ordered CdTe₀.₂₅Se₀.₂₅S₀.₅ (space group Cm)
functional: revPBE
energy of formation: -0.6 eV/atom

chalcopyrite LiInS2 (space group I-42d)
functional: r2SCAN
volume: 23 Å³/atom
expt.: LiInS2 (Pna21): volume = 22.43 Å³/atom (diffraction)